Task: estimate the HSEsol result for Sc₂HfPt₂ [#164].
Answer: calculated band gap 0.0 eV

Task: estimate the PBE0 result for c-ZrO₂.
Answer: calculated band gap 5.7 eV
In experiments on ZrO2 (Fm-3m), the band gap is 5.8 eV (cubic fluorite, indirect).

Task: estimate the AM05 result for ordered MgSi₀.₅Ge₀.₅As₂ [#82].
Answer: calculated band gap 1.0 eV

Q: What does evGW0@r2SCAN give for Cs₂Bi₂O₅ [#1] (uniaxial ε_[100] = -2.25%, ε⊥ = 0)?
A: The calculated band gap is 3.8 eV.

Q: What does DFT (PBEsol) give for ordered In₀.₄Ga₀.₆P₀.₄As₀.₆ [#44] (+2% equibiaxial strain in (001), other strain components zero) (remark: doubtful: the gap is so narrow that the bands may be crossed or inverted)?
A: The calculated band gap is 0.1 eV.

Task: estimate the PBE0 result for ordered MgTe₀.₂₅Se₀.₇₅ [#186].
Answer: calculated band gap 4.0 eV

Task: estimate the DFT (r2SCAN) result for CsRbHCl [R3m] (+1.6% biaxial strain in the (0001) plane).
Answer: calculated band gap 3.7 eV

Task: estimate the GAM result for GaAlIn₃BAs₆ [#8].
Answer: calculated band gap 0.0 eV

Q: What does PBEsol+D3 give for trigonal BaSi₂?
A: The calculated band gap is 0.0 eV.
In experiments on BaSi2 (Pnma), the band gap is 1.24 eV (diffuse reflectance).

Task: estimate the hybrid DFT (HSE06) result for TiS [#187] (under +1.5% shear between [1-100] and [0001]).
Answer: calculated band gap 0.0 eV

Task: estimate the hybrid DFT (HSE06) result for Ba₄P₂FBr [#10].
Answer: calculated band gap 1.7 eV

Task: estimate the DD-RSH-CAM result for Cs2SeI4 [I4/mmm].
Answer: calculated band gap 3.6 eV

Q: What does hybrid DFT (HSE06) give for stannite-type Cu₂HgSnSe₄?
A: The calculated band gap is 0.4 eV.
When Cu2HgSnSe4 (I-42m) is measured, the band gap is 0.17 eV (stannite, 300 K, direct).

Task: estimate the vdW-DF-C09 result for 2H-WS₂ [#194] (at p = 4.5 GPa).
Answer: calculated band gap 0.6 eV
As measured, WS2 (P63/mmc) at ambient pressure has a band gap of 1.38 eV.

Task: estimate the PBEsol0 result for Cs₂TeO₄ [#139].
Answer: calculated band gap 3.4 eV

Task: estimate the DFT (PBEsol) result for InGa2N3 [Imm2].
Answer: calculated band gap 0.7 eV

Q: What does LAK give for ZrNi₂Ge [#194]?
A: The calculated band gap is 0.0 eV.

Q: What does hybrid DFT (HSE06) give for K₂PtSe₂ [#36]?
A: The calculated band gap is 2.1 eV.

Q: What does DFT (PBEsol) give for V₅Ge [#65]?
A: The calculated band gap is 0.0 eV.

Task: estimate the r2SCAN+SOC result for ordered Mg₀.₄Cd₀.₄Hg₀.₂Te [#44] (under biaxial strain of -1.6% in the (100) plane).
Answer: calculated band gap 1.2 eV

Task: estimate the hybrid DFT (HSE06) result for LuHfSbO6 [P312].
Answer: calculated band gap 5.0 eV

Task: estimate the r2SCAN+D3(BJ) result for BaSr2Te3 [P-3m1].
Answer: calculated band gap 2.0 eV

Q: What does hybrid DFT (HSE06) give for Mg₃Al₃Sb₃SO₂ [#8] (remark: doubtful: the cell's symmetry or starting geometry may have kept it from a lower structure)?
A: The calculated band gap is 0.0 eV.

Task: estimate the HSE12s result for AlB2-type TiB2 [P6/mmm].
Answer: calculated band gap 0.0 eV
As measured, it has a band gap of 0 eV (a metal, no gap).